Computed values

crystal & space group & case & observed & theory & theoretical smallest direct gap [eV] \\
\hline
orthorhombic Ba$_2$OCl$_2$ & Cmmm & same cell size and shape as Ba$_2$OBr$_2$ & - & DFT-PBE & 3.233 \\
monoclinic ScIn$_4$Al$_3$N$_8$ & Pm & same cell size and shape as ScGa$_4$Al$_3$N$_8$ & - & HSEsol & 2.428 \\
tetragonal GeTiO$_4$ & P$\bar{4}$m2 & same cell size and shape as GeSnO$_4$ & - & AM05 & 1.200 \\
PbSiN2 & P3m1 & - & - & PBE0@PBE & 2.507 \\
orthorhombic Mg$_2$Cd$_3$O$_5$ & Imm2 & same cell size and shape as Mg$_2$Cu$_3$O$_5$ & - & DFT (LDA) & 0.564 \\
BiSb$_3$Se$_6$ & - & sheet & - & DFT-r2SCAN & 1.100 \\
wurtzite zinc oxide & P6$_3$mc & - & band gap = 3.37 eV (wurtzite) & DFT-PBE & 0.718 \\
Zr3Si5C8 & P3m1 & +2% uniaxial strain along [0001], other dimensions held & - & DFT-PBE & 0.838 \\
hexagonal Ge$_3$Si$_3$N$_8$ & P$\bar{6}$ & ε$_{biax}$ = -2% in the (0001) plane & - & PBE+D3 & 3.351 \\
cubic GeSe (germanium selenide) & Fm$\bar{3}$m & same cell size and shape as SnSe & unstrained GeSe (orthorhombic layered, Pnma): smallest direct gap = 1.21 eV (300 K, photoreflectance) & DFT-HSE06 & 0.732 \\
tetragonal RbKMg$_2$F$_6$ & P4/mmm & ε$_{biax}$ = -1.6% in the (001) plane & - & HSE06@PBE & 9.930 \\
WMoS4 & - & sheet, -0.75% uniaxial strain in its plane, at right angles to a shortest lattice vector & - & GFN1-xTB (tight binding) & 1.796 \\